Simulation summary

crystal	space group	system	method	remark	result	experimental value
VTiC	R3m	-	PBEsol	without LO-TO splitting	ω_max(Γ) 702 cm-1	-
C15 PbAu2	-	-	PET-OMAD-S (machine-learned potential)	-	volume per atom 20.9 Å³/atom	volume 20.75 Å³/atom (diffraction)
2H-CuInO2	P63/mmc	-	PBEsol	-	bulk modulus B0 137 GPa	-
D022 niobium trialuminide	I4/mmm	-1% uniaxial strain parallel to [110]	WC	-	near-Fermi-level density of states (DOS, window half-width ≈ 0.2 eV) 0.132 states/eV per atom	-
NbSiC2	P3m1	-	MACE-MPA-0 (machine-learned potential)	without LO-TO splitting	ω_max(Γ) 528 cm-1	-
GaLiAs	P63/mmc	-	PBE	doubtful: it includes the strain energy of another functional's geometry	ΔHf -0.32 eV atom⁻¹	-
Al2CuAg	P-6m2	-	vdW-DF-C09	without LO-TO splitting	ω_max(Γ) 297 cm-1	-
Al2GaN3	I4/mmm	+1% uniaxial strain parallel to [100]	PET-OMat-S (machine-learned potential)	-	volume per atom 8.9 Å³/atom	-
Li2AuSn	F-43m	at 8 GPa	TPSS	-	theoretical band gap 0.00 eV	-
iron diarsenide	Pnnm	-	PBEsol	without LO-TO splitting	ω_max(Γ) 342 cm-1	-
Zr2TiN3	P-3m1	-	PBE	-	volume per atom 11.3 Å³/atom	-
AlInP2	P-4m2	-	PBE	-	reciprocal of the direction-averaged inverse hole effective mass 0.244 m_0	-
Sn2Ni3Te2	R-3m	-	LDA	-	near-Fermi-level density of states (DOS, window half-width ≈ 0.2 eV) 0.693 states/eV per atom	-
copper aluminium ditelluride	R-3m	-	PBEsol	without LO-TO splitting	ω_max(Γ) 308 cm-1	-
Nb2TiB6	R-3m	-	PBEsol	-	ΔHf -0.92 eV atom⁻¹	-
D022 TaAl3	I4/mmm	-	PBEsol	-	volume per atom 15.6 Å³/atom	volume 15.75 Å³/atom (293 K, diffraction)